Calculated properties

Y₃LaN₄ (No. 221) by rSCAN (remark: doubtful: the gap is so narrow that the bands may be crossed or inverted) → theoretical energy band gap 0.09 eV
InAl3P3As (Pm) by r²SCAN → theoretical energy band gap 1.97 eV
Rb2LiVS4 (Fddd), (010) surface, 13.0 Å film by HISS → theoretical energy band gap 2.70 eV
Hf3CoGe2 (Pnma), (001) surface, 15.4 Å film by HISS → theoretical energy band gap 0.00 eV
Al₃Co₃NbTa₂Li₃ (No. 44) by revM11 (remark: doubtful: the step to a band edge, which was taken from another method's bands, may not hold here) → theoretical energy band gap 5.81 eV
Hf2CoSn (P21/m), (100) surface, 10.9 Å film by r2SCAN+rVV10 → theoretical energy band gap 0.00 eV
(100) Sb₅Se₅S₂ surface (No. 12), 13.1-Å-thick slab by HSEsol → theoretical energy band gap 0.00 eV
(100) Cu₃LaP₂ surface (No. 12), 19.8-Å-thick slab by HISS → theoretical energy band gap 0.00 eV
ZrCu2Ga (P63/mmc), (10-10) surface, 10.8 Å film by HSE → theoretical energy band gap 0.00 eV
NiPtFe₂ (No. 119) by HSE → theoretical energy band gap 0.00 eV
CuCeOTe (No. 129) by r²SCAN (remark: doubtful: so small a gap may close between the k-points) → theoretical energy band gap 0.03 eV
PdV₄ (No. 69) by HSE → theoretical energy band gap 0.00 eV
Sr2YTaO6 (P21/c), (010) surface, 11.7 Å film by HISS+SOC → theoretical energy band gap 5.50 eV; vs experiment: bulk Sr2YTaO6 (P21/c): optical gap 4.7 eV (at room temperature, from the onset of optical absorption)
(001) VAgSrTe₃ surface (No. 11), 9.4-Å-thick slab by HSE (remark: doubtful) → theoretical energy band gap 0.56 eV
LaMg₅Ba₄ (No. 123) by HSE → theoretical energy band gap 0.00 eV
VPtS2Se2 (C2/m) by HSE06+D3(BJ) → theoretical energy band gap 0.00 eV
(110) rutile molybdenum dioxide surface, 9.8-Å-thick slab by r²SCAN → theoretical energy band gap 0.00 eV
CuIr₂Sc₃ (No. 10) by r²SCAN → theoretical energy band gap 0.00 eV
Hf₂SrBa₃Se₈ (No. 6) by HSE → theoretical energy band gap 2.96 eV
Y2PtGa2, (010) film, about 8 Å thick (on the ordered crystal's own axes), with Pb for the outermost Ga by HSE → theoretical energy band gap 0.00 eV
MgZrRuRh (F-43m), (110) surface, 6.7 Å film by HSE → theoretical energy band gap 0.00 eV
(100) Al₂GaN₃ surface (No. 119), 4.7-Å-thick slab by TM → theoretical energy band gap 1.53 eV; vs experiment: Al2GaN3 (alloy, P63mc): band gap 4.87 eV (film, optical transmittance and reflectance)
CoAl (cobalt aluminide) (No. 198) by HSE → theoretical energy band gap 0.46 eV; vs experiment: CoAl (Pm-3m): band gap 0 eV (metallic, no gap)
(100) Ga₃PtRu₂ surface (No. 65), 8.4-Å-thick slab by GGA-PBEsol → theoretical energy band gap 0.00 eV
Ni₂PdB (No. 63) by r2SCAN+rVV10 → theoretical energy band gap 0.00 eV
CuFe2S3 (Pnma), (010) surface, 9.6 Å film by HSE (remark: doubtful) → theoretical energy band gap 0.96 eV
Sr2NiCu (R3m), (11-20) surface, 8.3 Å film by HISS → theoretical energy band gap 0.00 eV
PdAu2In (I-4m2), (100) surface, 4.1 Å film by HSE → theoretical energy band gap 0.00 eV
ZnHgSe₂, (100) thin film, thickness ≈ 11 Å, indexed as {10-10} in the underlying hexagonal cell, S substituted for the outermost Se by HSE → theoretical energy band gap 1.86 eV
ZrS₃ (zirconium trisulfide) (No. 11) by HSE06+D3 → theoretical energy band gap 1.98 eV; vs experiment: optical gap 2.17 eV (monoclinic, single crystal, optical transmission)
Cs₂UO₄ (cesium uranate) (No. 139), (100) surface plane, 6.5-Å-thick slab by HSE → theoretical energy band gap 2.37 eV
Ca₃BaSr₂N₂Sb₂ (No. 69) by r2SCAN+D3(BJ)-ATM → theoretical energy band gap 0.36 eV